## Ga$_{4}$Al$_{2}$SbAs$_{5}$ (C2, no. 5)
DFT (r2SCAN) results
average bond length from Sb to its 6 closest atoms: 2.885 Å
average bond length from As to its 6 closest atoms: 2.755 Å

## hexagonal Mg$_{3}$BN$_{3}$, uniaxial strain ∥ [1-100]: +3%
DFT (r2SCAN) results
lattice parameter a: 3.603 Å
unit cell dimension c: 15.94 Å
calculated density: 2.383 g/cc
nearest-neighbor distance averaged over all atoms: 1.739 Å
minimum first-shell coordination distance d$_{min}$ of N: 1.340 Å
maximum distance from N to its first-shell neighbors: 2.064 Å
measured: Mg3BN3 (hexagonal, Mg3BN3(I), low-pressure phase, P63/mmc): density 2.39 g/cm³; unstrained Mg3BN3 (P63/mmc): a = 3.545, c = 16.035 Å (diffraction)

## LaSc$_{3}$ (Cmmm, no. 65)
hybrid DFT (HSE06) results
D(E) averaged from about 0.2 eV below to about 0.2 eV above E$_{F}$: 1.339 states/eV per atom

## TiNbMg (Imm2, no. 44)
DFT (r2SCAN) results
D(E) averaged from about 0.2 eV below to about 0.2 eV above E$_{F}$: 0.612 states/eV per atom
average Fermi velocity: 3.750 10⁵ m/s
directionally averaged bare plasma frequency: 3.780 eV
(ρλ)_avg over directions: 14.71 10⁻¹⁶ Ω m²